trigonal Te in P3221, +1.6% biaxial strain in the (0001) plane, other dimensions held
functional: rev-vdW-DF2
strain energy per atom: 2.710 meV/atom
mean in-plane stress (negative in compression): 0.804 GPa

CoPd5Ge2Si in Pm
functional: GGA-PBE
heat of formation: -0.43 eV atom⁻¹

bcc Mo, at p = 10 GPa
functional: MACE-MPA-0 (machine-learned potential)
mean atomic volume: 15.2 Å^3/atom
experiment: Mo (Im-3m) at ambient pressure: volume 15.57 Å³/atom (diffraction)

GeSi2N4 in R3m, #160
functional: LDA
hole effective mass (harmonic mean over directions): 0.871 mₑ

Cu3Te2 in P4mm, +4.5% biaxial strain in the (001) plane
functional: GGA-PBEsol
mean atomic volume: 19.7 Å^3/atom

Al4N2AsSb in P-42m, #111
functional: r²SCAN
bulk elastic modulus: 107 GPa

Mg5Se2Te3 in C2/m
functional: GW (G₀W₀@PBE)
calculated VBM–CBM gap: 1.59 eV

Ta3NaO8 in Pmmn, #59
functional: GGA-PBEsol
heat of formation: -2.79 eV atom⁻¹

C16 Zr2Ni in I4/mcm, +1.6% biaxial strain in the (001) plane
functional: MACE-MPA-0 (machine-learned potential)
strain energy per atom: 5.503 meV/atom
mean in-plane stress (negative in compression): 2.925 GPa

Sb4Se3SI4 in Pm, #6, -1% [100] uniaxial strain
functional: PET-OMAD-S+D3(BJ) (machine-learned potential)
strain energy per atom: 0.331 meV/atom
tension-positive uniaxial stress: -0.368 GPa

NiCoK2F6 in P4/mmm, #123
functional: CHGNet 0.3.0 (machine-learned potential)
mean atomic volume: 13.7 Å^3/atom

Li2Cu2NCl in Immm, +1.5% biaxial strain in the (010) plane
functional: SevenNet-l3i5 (machine-learned potential)
strain energy per atom: 1.481 meV/atom
mean in-plane stress (negative in compression): 0.991 GPa